Computed values

GeSeSnTe, sheet / WC (remark: doubtful: it includes the strain energy of another functional's geometry) / formation energy: -0.17 eV/atom
SnTi2 (P63/mmc, no. 194), at p = 2.5 GPa / PBE / volume: 18.3 Å³/atom [experimental value: SnTi2 (P63/mmc) at ambient pressure: volume 17.81 Å³/atom (diffraction)]